DFT results

r2SCAN+rVV10 run on Na2Ba4C12H7 [P-6m2] finished: B_0 = 77 GPa
DFT-r2SCAN run on Zn5Re2N8 [I-4m2] finished: B_0 = 131 GPa
DFT-r2SCAN run on Ge6Lu2Pt [Cmce, No. 64] finished: B_0 = 104 GPa
r2SCAN+rVV10 run on Al2In4S9 [Cmc2_1, No. 36] finished: B_0 = 40 GPa
DFT-r2SCAN run on Zr3O3N2 [P-1] finished: B_0 = 163 GPa
DFT-r2SCAN run on C2HfZr [Fd-3m, No. 227] finished: B_0 = 238 GPa
DFT-r2SCAN run on Co4Cr2O16Sc3V3 [P2_1, No. 4] finished: B_0 = 180 GPa
DFT-r2SCAN run on Ge3MgO9Th [R-3, No. 148] finished: B_0 = 195 GPa
DFT-r2SCAN run on Nb2Se [C2/m] finished: B_0 = 104 GPa
DFT-r2SCAN run on Mn4VN5 [I-4] finished: B_0 = 140 GPa
r2SCAN+U run on α-BFO finished: B_0 = 112 GPa [measured: bulk modulus = 100 GPa (powder, synchrotron XRD in a diamond anvil cell at room temperature)]
DFT-r2SCAN run on NaLaMgTeO6 [P21] finished: B_0 = 129 GPa
DFT-r2SCAN run on AuGa4Ni [P4/mmm, No. 123] finished: B_0 = 108 GPa
r2SCAN+rVV10 run on double perovskite tricalcium tungstate finished: B_0 = 136 GPa
r2SCAN+rVV10 run on AlCdSbTe [Pmn2_1, No. 31] finished: B_0 = 48 GPa
DFT-r2SCAN run on LaYCu6Ga4Rh4O24 [P23] finished: B_0 = 230 GPa
DFT-r2SCAN run on Al2CaLi2MgN4 [P-1, No. 2] finished: B_0 = 115 GPa
DFT-r2SCAN run on CoNiSi2 [P2_1, No. 4] finished: B_0 = 229 GPa
r2SCAN+U run on NiSnSi2O6 [C2/c] finished: B_0 = 122 GPa
DFT-r2SCAN run on Ca3MgSnTe5 [R-3m, No. 166] finished: B_0 = 42 GPa
DFT-r2SCAN run on Ba5F2Nb14O23Sc2 [I4/mmm, No. 139] finished: B_0 = 166 GPa
DFT-r2SCAN run on MgO6PdTe [P312, No. 149] finished: B_0 = 132 GPa
DFT-r2SCAN run on AlN4Ti3 [Pm-3m, No. 221] finished: B_0 = 287 GPa
DFT-r2SCAN run on AlCNSi [Pmc2_1, No. 26] finished: B_0 = 219 GPa
r2SCAN+rVV10 run on Cl6MgRb4 [R-3c, No. 167] finished: B_0 = 20 GPa
DFT-r2SCAN run on CrO14S2Sb2 [R-3, No. 148] finished: B_0 = 30 GPa
DFT-r2SCAN run on Cr17FeSi36 [P4/mmm] finished: B_0 = 211 GPa
DFT-r2SCAN run on molybdenum digermanide [P6_222, No. 180] finished: B_0 = 178 GPa
r2SCAN+rVV10 run on HoInS2 [R-3m, No. 166] finished: B_0 = 50 GPa
r2SCAN+rVV10 run on CsLi2O4TiTl [Ima2, No. 46] finished: B_0 = 45 GPa
DFT-r2SCAN run on Co4GaTi3 [R-3m, No. 166] finished: B_0 = 174 GPa
DFT-r2SCAN run on GaLi2O8RhTi2 [Cmc2_1, No. 36] finished: B_0 = 167 GPa